{"compound": "ordered W0.5Mo0.5STe", "system": "Vac_S^0 (next to 2 Mo and 1 W) in a sheet, 36-atom supercell", "method": "DFT (PBEsol)", "theoretical widest gap near the Fermi level [eV]": 0.666, "theoretical gap between filled and empty levels [eV]": 0.666}
{"compound": "fergusonite YNbO4", "system": "Te_Nb, site fraction 1/8", "expt.": "undoped YNbO4 (C2/c): optical gap 4.3 eV (luminescence excitation spectrum)", "method": "hybrid DFT (HSE06)", "theoretical widest gap near the Fermi level [eV]": 2.230, "theoretical gap between filled and empty levels [eV]": 1.509, "net spin moment of the cell [μB]": 1, "largest spin moment on one atom [μB]": 0.201}
{"compound": "tetragonal AgAuGa2Se4", "space_group": "I-4", "method": "hybrid DFT (HSE06)", "theoretical widest gap near the Fermi level [eV]": 0.782, "theoretical gap between filled and empty levels [eV]": 0.782}
{"compound": "cubic CaGd2O4", "space_group": "Fd-3m", "system": "Vac_O^0, 28-atom supercell", "method": "PBE0", "theoretical widest gap near the Fermi level [eV]": 3.271, "theoretical gap between filled and empty levels [eV]": 1.980, "net spin moment of the cell [μB]": 56, "largest spin moment on one atom [μB]": 6.930}
{"compound": "monoclinic In2GaP3", "space_group": "Cm", "system": "Si_P (site 1 of 6), 8.33% Si doping", "method": "hybrid DFT (HSE06)", "theoretical widest gap near the Fermi level [eV]": 1.374, "theoretical gap between filled and empty levels [eV]": 0.000}
{"compound": "Cu2ZnSiSe4", "space_group": "Pmn21", "expt.": "band gap 2.35 eV (roughly, a direct gap, at room temperature, by electrolyte electroreflectance, on a single crystal)", "method": "r²SCAN0", "theoretical widest gap near the Fermi level [eV]": 2.704, "theoretical gap between filled and empty levels [eV]": 2.704}
{"compound": "rhombohedral Mg3V2O8", "space_group": "R-3m", "system": "Ti_V, site fraction 1/4", "expt.": "undoped Mg3V2O8 (Cmce): optical gap 3.85 eV (fundamental absorption boundary, optical absorption)", "method": "TASK", "theoretical widest gap near the Fermi level [eV]": 3.431, "theoretical gap between filled and empty levels [eV]": 0.000}
{"compound": "monoclinic ordered Cd0.8Zn0.2S0.8Se0.2", "space_group": "Cm", "method": "TPSSh", "theoretical widest gap near the Fermi level [eV]": 1.955, "theoretical gap between filled and empty levels [eV]": 1.955}
{"compound": "half-Heusler TiPtGe", "space_group": "F-43m", "method": "optB88-vdW", "theoretical widest gap near the Fermi level [eV]": 0.880, "theoretical gap between filled and empty levels [eV]": 0.880}
{"compound": "rhombohedral Ca2LaNbO6", "space_group": "R3", "system": "S_O (next to 2 Ca, 1 La and 1 Nb), site fraction 1/18", "method": "hybrid DFT (HSE06)", "theoretical widest gap near the Fermi level [eV]": 4.158, "theoretical gap between filled and empty levels [eV]": 4.158}
{"compound": "Ta2VO6", "space_group": "P42/mnm", "method": "DFT (r2SCAN)", "remark": "not the ground state", "theoretical widest gap near the Fermi level [eV]": 0.317, "theoretical gap between filled and empty levels [eV]": 0.317}
{"compound": "ScGa3Al2N6", "space_group": "P-4m2", "method": "DFT (PBEsol)", "theoretical widest gap near the Fermi level [eV]": 2.346, "theoretical gap between filled and empty levels [eV]": 2.346}